Simulation summary

La4CoRh5Sn4 (space group Pm) by PBEsol (remark: doubtful: the average over energy may be far from the value at the Fermi level itself, and can even change the other way) -> density of states within about 0.4 eV of the Fermi energy 0.674 states/eV per atom
Y6WO12 (space group R-3) by HSE06 -> mean atomic volume 13.4 Å³/atom; vs measured: volume = 13.48 Å³/atom (diffraction)
Sc2TaCo (space group Imm2) by PBEsol -> softest optical mode frequency at q = 0 (negative if unstable) 93.22 1/cm
Zr3GeAs (space group Cmcm) by vdW-DF2 -> mean atomic volume 22.9 Å³/atom
Sc3CoGa3Ge2 (space group P-62m) by MS-B86bl -> density of states within about 0.2 eV of the Fermi energy 0.291 states/eV per atom
Sr2Pb4O4BrCl3 (space group P1) by GW (G₀W₀@r2SCAN) -> computed energy band gap 3.54 eV
NbCo2Si (space group Fm-3m) by MACE-MPA-0 (machine-learned potential) (remark: without LO-TO splitting) -> top zone-centre optical mode 285 1/cm
C26H10F2N4S2 (space group P-1), at 4 gigapascals by rVV10 (remark: doubtful: the cell isn't fully relaxed) -> effective mass of electrons 0.77 mₑ
C6H6S6 (space group P21/c) by HISS -> computed direct gap E_g,dir 4.004 eV, orientationally averaged effective hole mass (harmonic average) 3.728 mₑ
Ti2ReS3Se3 (space group Cm), constrained to the Hf2ReS3Se3 lattice by r2SCAN+SOC -> density of states within about 0.2 eV of the Fermi energy 0.249 states/eV per atom
KCaPO4 (space group P21/c) by HSE06 -> computed energy band gap 6.01 eV
Ru4Co5 (space group I4/mmm) by r2SCAN -> ΔE_f 0.19 eV/atom
Sc2S2Se (space group R-3m) by HSEsol -> computed direct gap E_g,dir 3.180 eV, orientationally averaged effective hole mass (harmonic average) 0.860 mₑ
RbKP6 (space group I422) by PBEsol (remark: doubtful) -> effective mass of electrons 0.68 mₑ
Ca2TiBiSe6 (space group R-3) by HSE06 -> computed energy band gap 0.00 eV
MnCoSn2 (space group P6/mmm), parallel spins by LDA -> magnetic moment 0.47 μ_B/atom
V2PdPtGe2 (space group Pmc21) by MACE-MPA-0 (machine-learned potential) (remark: not the ground state) -> ΔE_f -0.37 eV/atom
Zr2WTi2C5 (space group R3m) by PBEsol -> density of states within about 0.2 eV of the Fermi energy 0.263 states/eV per atom
CaLiBi (space group P63/mmc) by SevenNet-0 (machine-learned potential) -> mean atomic volume 26.5 Å³/atom
AlN (aluminium nitride) (space group F-43m) by PET-MAD-S 1.6 (machine-learned potential) -> mean atomic volume 10.4 Å³/atom; vs measured: AlN (P63mc): volume = 10.43 Å³/atom (diffraction)
Co3Pt2 (space group P-3m1), +1.5% biaxial strain parallel to (0001) by SOGGA11 -> density of states within about 0.2 eV of the Fermi energy 1.149 states/eV per atom, electron spin polarization in an energy window around E_F -40.74 %, highest spin magnetic moment among all atomic sites 1.877 μB, energy relative to the unstrained structure 7.776 meV per atom, ⟨σ_∥⟩ (tension positive) 6.112 GPa
IrNi3Co6Al2 (space group P3m1), constrained to the IrNi3Ag6Al2 lattice by r2SCAN -> magnetic moment 1.13 μ_B/atom
C3H20Cl2N2O5Pt (space group P-1), at 1 gigapascals by rev-vdW-DF2 -> computed direct gap E_g,dir 1.970 eV
Y6In3O2 (space group I4/mmm), +0.8% biaxial strain parallel to (001) by r2SCAN -> density of states within about 0.4 eV of the Fermi energy 0.470 states/eV per atom, energy relative to the unstrained structure 1.097 meV per atom, ⟨σ_∥⟩ (tension positive) 0.972 GPa
SnTiBr6 (space group C2/m) by SCAN (remark: doubtful) -> effective mass of electrons 0.84 mₑ
KScSe2 (space group P3m1) by PBEsol -> density 3.631 g/cm3, mean nearest-neighbour distance 2.801 angstrom, a-axis length 3.968 angstrom, lattice parameter c 8.118 angstrom, average K-site bond length (4 nearest neighbors) 3.107 angstrom
B11 TiAu (space group P4/nmm) by optB86b-vdW -> density of states within about 0.2 eV of the Fermi energy 0.540 states/eV per atom, ⟨v_F⟩ 4.168 10⁵ m/s
AuCl3 (space group P21/c), at 2 GPa by MACE-MPA-0+D3(BJ) (machine-learned potential) -> mean atomic volume 23.7 Å³/atom; vs measured: AuCl3 (P21/c) at ambient pressure: volume = 26.81 Å³/atom (diffraction)
BaNi3 (space group R-3m), -3% biaxial strain in the (0001) plane by r2SCAN -> a-axis length 3.963 angstrom, lattice parameter c 16.11 angstrom, density 7.123 g/cm3, mean nearest-neighbour distance 2.469 angstrom, shortest center-to-vertex distance in the Ni coordination polyhedron 2.305 angstrom, largest Ni–ligand distance in the first coordination shell 2.354 angstrom
CaZnTeSO8 (space group P3m1) by r2SCAN (remark: doubtful) -> orientationally averaged effective hole mass (harmonic average) 3.163 mₑ
Pd3In2Sn3 (space group R-3m) by HISS -> softest optical mode frequency at q = 0 (negative if unstable) -76.15 1/cm
Ti2Nb2B3 (space group R-3m) by OFR2 -> ΔE_f -0.34 eV/atom